First-principles data

When rock-salt GaN (Fm-3m) is calculated with HSE06, the calculated electronic band gap is 1.65 eV. Experimentally, GaN (2H, P63mc) has a band gap of 3.4 eV. When AgIn5S8 (F-43m) (+2% biaxial strain in the (001) plane) is calculated with PW91, the mean atomic volume is 24.3 Å3/atom. We ran PBEsol on Mg1 Pb1 Se1 Te1 (P3m1) (at p = 3 GPa) and found that its lattice parameter a is 4.158 angstrom, its c-axis lattice parameter is 8.409 angstrom, its D_calc is 5.779 g/cm^3, its average nearest-neighbour interatomic distance is 2.696 angstrom, its shortest center-to-vertex distance in the Pb coordination polyhedron is 2.964 angstrom and its maximum distance from Pb to its first-shell neighbors is 3.146 angstrom. When C2 N3 Ti5 (R-3m) is calculated with PET-MAD-S 1.6 (machine-learned potential), the Voigt–Reuss–Hill shear modulus is 171.1 GPa, the VRH Young's modulus is 420.7 GPa, the stiffness matrix element C11 is 480.6 GPa, the stiffness matrix element C12 is 144.6 GPa, the stiffness matrix element C13 is 157.8 GPa and the stiffness matrix element C33 is 451.9 GPa. As measured, C2 N3 Ti5 (alloy, Fm-3m) has a Young's modulus of 459 GPa (298 K, sound velocity). As measured, TiC0.40N0.60 (rocksalt (B1), Fm-3m) has a shear modulus of 200 GPa (ceramic, 300 K, surface Brillouin scattering). We ran PBE on C2 Ru1 Ta1 (P4/mmm) and found that its lowest zone-centre optic mode frequency (negative when imaginary) is -117.8 cm^-1. We ran LDA on Ni1 Pt1 (P-3m1) and found that its net spin moment is 0.48 μB per atom. In experiments on Ni0.5Pt0.5 (alloy, Fm-3m), the saturation moment per atom is 0.22 μB (average moment per atom). When cristobalite-type BPO4 (I-4) (-1.6% biaxial strain in the (001) plane) is calculated with PBEsol, the calculated min. direct gap is 7.608 eV. When Mo7 N8 W1 (Cm) (ε_biax = +3% in the (010) plane) is calculated with r2SCAN, the near-Fermi-level density of states (DOS, window half-width ≈ 0.4 eV) is 0.396 states/eV per atom and the avg. in-plane stress (+ = tension) is 20.71 GPa. When CsCl-type YZn is calculated with PBE, the mean atomic volume is 22.9 Å3/atom. As measured, it has a volume of 22.56 Å³/atom (diffraction). When Bi1 Ge1 Sb3 Te7 (P3m1) (-2.4% strain applied along the [1-100] axis) is calculated with rev-vdW-DF2, the lattice parameter a is 4.256 angstrom, the c-axis lattice parameter is 23.91 angstrom, the D_calc is 6.721 g/cm^3, the average nearest-neighbour interatomic distance is 3.022 angstrom, the shortest center-to-vertex distance in the Sb coordination polyhedron is 3.005 angstrom and the maximum distance from Sb to its first-shell neighbors is 3.194 angstrom. We ran r2SCAN on wurtzite ZnTe (P6_3mc) (ε_biax = +3% in the (0001) plane) and found that its mean atomic volume is 29.7 Å3/atom. In the lab, unstrained ZnTe (P63mc) shows a volume of 27.59 Å³/atom (diffraction). We ran PBE on Al1 C6 Ta8 Ti1 (P-6m2) (ε = -3% along [11-20], all other strain components zero) (remark: doubtful: the cells may differ in a second way, such as a distortion that only some of them made, so their differences needn't come from the stated change) and found that its average nearest-neighbour interatomic distance is 2.262 angstrom and its shortest center-to-vertex distance in the Ti coordination polyhedron is 2.916 angstrom. When Ga3N2Sb (P3m1) (+2.25% biaxial strain in the (0001) plane) is calculated with r²SCAN+rVV10 (remark: doubtful: the k-mesh, or the interpolation on it, may be too coarse), the near-Fermi-level density of states (DOS, window half-width ≈ 0.2 eV) is 0.175 states/eV per atom. When Al1 B2 Ga1 N4 (Cm) (ε_biax = -2.4% in the (001) plane) is calculated with PBEsol, the mean atomic volume is 8.0 Å3/atom. We ran PBEsol on Cd2 S3 Se1 Zn2 (P3m1) and found that its calculated electronic band gap is 0.96 eV. When α-SnO (P4/nmm) (+2.4% biaxial strain in (001), no Poisson relaxation) is calculated with r²SCAN+D3(BJ), the average nearest-neighbour interatomic distance is 2.246 angstrom, the shortest center-to-vertex distance in the Sn coordination polyhedron is 2.246 angstrom and the maximum distance from Sn to its first-shell neighbors is 2.246 angstrom. We ran PBEsol on Ba2 O9 Sn3 Sr1 (P4/mmm) (ε_biax = -3% in the (001) plane) and found that its strain energy is 28.96 meV per atom and its avg. in-plane stress (+ = tension) is -11.62 GPa. When Ag1 K1 Sc2 Se4 (P2/m) is calculated with PET-MAD-S 1.6 (machine-learned potential), the lowest zone-centre optic mode frequency (negative when imaginary) is -30.92 cm^-1. When Nb4AsP3 (C2) (+2.4% uniaxial strain along [010]) is calculated with PET-OMat-S (machine-learned potential), the strain energy is 5.095 meV per atom and the σ_uniaxial (tensile > 0) is 4.150 GPa. When O4 Si1 Zr1 (P2_1/c) (at p = 3 GPa) is calculated with PBE0@PBE, the calculated min. direct gap is 5.554 eV. We ran PBEsol on Ca1 N1 Sb1 Zn2 (Pmmm) (at p = 1.5 GPa) and found that its lattice parameter a is 3.280 angstrom, its unit-cell edge length b is 4.908 angstrom, its c-axis lattice parameter is 5.302 angstrom, its D_calc is 5.964 g/cm^3, its average nearest-neighbour interatomic distance is 2.313 angstrom and its shortest center-to-vertex distance in the Ca coordination polyhedron is 2.454 angstrom. We ran HSE06+D3(BJ) on As1 Bi1 Rb6 (P4/mmm) (at p = 1.5 GPa) and found that its calculated electronic band gap is 0.86 eV. We ran PET-OMat-S (machine-learned potential) on delta2-MoN (shear strain of +6.75% between the [11-20] and [0001] directions) and found that its strain energy is 39.34 meV per atom and its shearing stress is 18.18 GPa. When Nb1 Pt1 S2 Se2 (C2/m) is calculated with rev-vdW-DF2, the mean atomic volume is 21.7 Å3/atom.